Computed values

zinc-blende Sn₀.₅Ge₀.₅ / PBE / bulk modulus 43 GPa
orthorhombic SnSi₃CGe₃ [Pmm2, No. 25] / PET-OMAD-S (machine-learned potential) / bulk modulus 84 GPa
L10 FePt / PET-OMat-S (machine-learned potential) / bulk modulus 251 GPa [measured: FePt (L1_0 tetragonal, P4/mmm): bulk modulus = 231 GPa (300 K, high-pressure synchrotron powder XRD)]
trigonal CaMg₂Bi₂ [P3̄m1, No. 164] / r²SCAN / bulk modulus 39 GPa [measured: bulk modulus = 37 GPa (synchrotron XRD in a diamond anvil cell)]
orthorhombic ordered W₀.₂₅Mo₀.₇₅S₂ [Cmcm, No. 63] / rev-vdW-DF2 / bulk modulus 63 GPa
full-Heusler Co₂MnGa / MACE-MPA-0 (machine-learned potential) / bulk modulus 171 GPa
hexagonal ordered Nb₀.₅Ta₀.₅N [P6̄m2, No. 187] / MACE-MPA-0 (machine-learned potential) / bulk modulus 404 GPa
Sc3AlSi [Pm-3m] / LDA / bulk modulus 68 GPa
PdNiSi2 [Pmn21] / PET-OMat-S (machine-learned potential) / bulk modulus 150 GPa
trigonal InGaNAs [P3m1, No. 156] / SevenNet-0 (machine-learned potential) / bulk modulus 65 GPa
tetragonal Ca₄AsBiO [I4mm, No. 107] / r²SCAN / bulk modulus 51 GPa
orthorhombic InSn₅ [F222, No. 22] / PET-OMat-S (machine-learned potential) / bulk modulus 44 GPa
Zn5S3Te2 [R3m] / PET-OMat-S (machine-learned potential) / bulk modulus 53 GPa
Mg3SeTe2 [P3m1] / LDA / bulk modulus 42 GPa
TaNbP2 [R-3m] / MACE-MPA-0 (machine-learned potential) / bulk modulus 172 GPa
cubic LaPb₃ [Pm3̄m, No. 221] / rev-vdW-DF2 / bulk modulus 46 GPa